Computed values

1. antimony sulfide (Sb2S3), 2D sheet: HSE06@PBE VBM depth below vacuum 5.9 eV
2. AgP2VSe6 (No. 5), 2D sheet, 2 layers thick: rev-vdW-DF2 (remark: doubtful: the cells may differ in a second way, such as a distortion that only some of them made, so their differences needn't come from the stated change) E_vac − E_CBM 5.0 eV
3. orthorhombic tridymite (silicon dioxide) (No. 20), (110) facet, 13.1 Å thick layer: PBE+D3 theoretical smallest direct gap 1.584 eV; vs expt.: bulk SiO2 (P42/mnm): optical gap 8.75 eV (single crystal, 290 K, optical absorption threshold)
4. wurtzite zinc(II) selenide, (10-10) facet, 13.8 Å thick layer: GGA-PBE (remark: doubtful: it includes the strain energy of another functional's geometry) γ_surf 0.3 J/m^2; vs expt.: ZnSe (F-43m): surface energy 0.6 J/m² ((110) face, fracture energy, fracture experiments)
5. Ge3Si3N8 (Pm), neutral Si-on-Ge antisite (site 1 of 3), 28-atom cell: r²SCAN theoretical maximum gap around the Fermi energy 4.133 eV, theoretical E_gap (HOMO-LUMO) 4.133 eV
6. SrAlInS4 (No. 40): PBE+D3(BJ) electron effective mass m* 0.36 m_0
7. Sc2InN3 (No. 139): GGA-PBE B_0 184 GPa
8. SnZnSe2 (No. 160), 2D sheet, 2 layers thick: LDA energy of cleavage 0.3 J/m^2
9. TiCo2Be (No. 225), tungsten at the titanium position, x_W = 12.5%: GGA-PBEsol (remark: doubtful) near-Fermi-level density of states (DOS, window half-width ≈ 0.4 eV) 0.382 states/eV per atom
10. molybdenite (molybdenum disulphide) (No. 194), rhenium at the molybdenum position, 1-in-8 replacement: HSEsol (remark: doubtful) total magnetization of the cell 1 μ_B
11. Sb3Se8 (No. 148): PET-OMAD-S (machine-learned potential) elastic constant C44 25.68 GPa, largest normal-mode wavenumber at the simulation cell's Brillouin-zone center 191.9 cm-1, ν_VRH 0.340, longitudinal sound velocity v_l (polycrystalline) 3.200 km/s, speed of sound (shear waves, polycrystal) 1.578 km/s, Debye temperature from elastic constants 179.6 K
12. aluminum nitride (AlN) (No. 36), cadmium at the aluminum position, biaxial ε_∥ = +3% on (10-10), 12.5% Cd: GGA-PBEsol a-axis length 3.207 Å, b-axis length 5.437 Å, c 5.133 Å, mean distance between the dopant and its 4 nearest neighbours 2.152 Å, relative change in mean atomic volume 2.686 %
13. silicon clathrate VIII, phosphorus on a lattice site (site 2 of 4), x_P = 4.35%: GGA-PBE (remark: doubtful) total magnetization of the cell 0.430 μ_B, largest on-site spin moment 0.009 μ_B
14. ordered Sc0.6In0.4N (No. 71): LDA (remark: doubtful) electron effective mass m* 0.46 m_0
15. rock-salt germanium monotelluride (No. 225), (100) facet, 12.0 Å thick layer: LDA E_vac − E_CBM 4.0 eV; vs expt.: GeTe (R3m): electron affinity 4.2 eV (2e+20 carriers per cm³, from Al-Al2O3-GeTe junction, tunnelling)
16. HfMoAs4 (Cm): PET-OMAD-S (machine-learned potential) cell volume per atom 18 Å^3/atom
17. Au5Sn (R32), Sb substituting for Sn, 1 in 4: GGA-PBEsol (remark: doubtful) substitution energy 0.4 eV
18. Ga2PAs (Pmc21), (110) surface, 3.4 Å film: GGA-PBE VBM depth below vacuum 5.4 eV
19. ZrSnS2Se2 (No. 6), 2D sheet, 3 layers thick: PET-OMAD-S+D3(BJ) (machine-learned potential) energy of cleavage 0.6 J/m^2
20. chalcopyrite ZnGeP2 (I-42d): GGA-PBE heat of formation -0.2 eV per atom; vs expt.: formation enthalpy -96.7 kJ/mol
21. 6H-silicon carbide, antimony at the silicon position (site 2 of 3), 1-in-24 replacement: HSE theoretical maximum gap around the Fermi energy 2.579 eV, theoretical E_gap (HOMO-LUMO) 0.000 eV; vs expt.: undoped SiC (6H, P63mc): band gap 2.9 eV (300 K, indirect)
22. Cd4SSe2Te (No. 156), neutral vacancy on the cadmium sublattice (next to 3 Se and 1 Te), 32-atom supercell, elemental reference states: GGA-PBEsol (remark: doubtful: it includes the strain energy of another functional's geometry) E_form 3.0 eV
23. NbWSi4 (C2/m): LDA (remark: doubtful: it includes the strain energy of another functional's geometry) heat of formation -0.5 eV per atom
24. ordered Cd0.5Zn0.5Te (No. 160), (11-20) facet, 9.0 Å thick layer: GGA-PBE γ_surf 0.2 J/m^2
25. ordered Na0.75Li0.25S (No. 187), (11-20) facet, 4.3 Å thick layer: vdW-DF VBM depth below vacuum 3.8 eV
26. cadmium antimonide (CdSb) (No. 61), (001) facet, 13.1 Å thick layer: PBE+D3(BJ) (remark: doubtful: it includes the strain energy of another functional's geometry) γ_surf 0.4 J/m^2
27. Ta5Ge3 (No. 69), neutral vacancy on the germanium sublattice (9-fold site), cell size N_atoms = 32: GGA-PBE average nearest-neighbor outward relaxation at the defect site -0.096 Å, largest host-atom relaxation distance 0.178 Å
28. K2NaCl3 (P-3m1), Se substituting for Cl (next to 6 K), under +1.5% of biaxial strain in the (0001) plane ({111} on the underlying cubic axes), 16.7% Se: GGA-PBEsol a-axis length 4.314 Å, c 10.69 Å, mean distance between the dopant and its 6 nearest neighbours 3.338 Å, relative change in mean atomic volume 3.907 %
29. HfTiN (No. 65), neutral vacancy on the titanium sublattice, 24-atom supercell, elemental reference states: LDA (remark: doubtful: it includes the strain energy of another functional's geometry) E_form 4.0 eV
30. ordered Hf0.5Ti0.5O2 (No. 31), neutral vacancy on the hafnium sublattice, cell size N_atoms = 24: r²SCAN total magnetization of the cell 4 μ_B, largest on-site spin moment 0.653 μ_B
31. InAl5N6 (No. 8): GGA-PBEsol cell volume per atom 11 Å^3/atom
32. MnGa (No. 198), (001) facet, 4.7 Å thick layer: GGA-PBEsol magnetic moment 1.2 μB per atom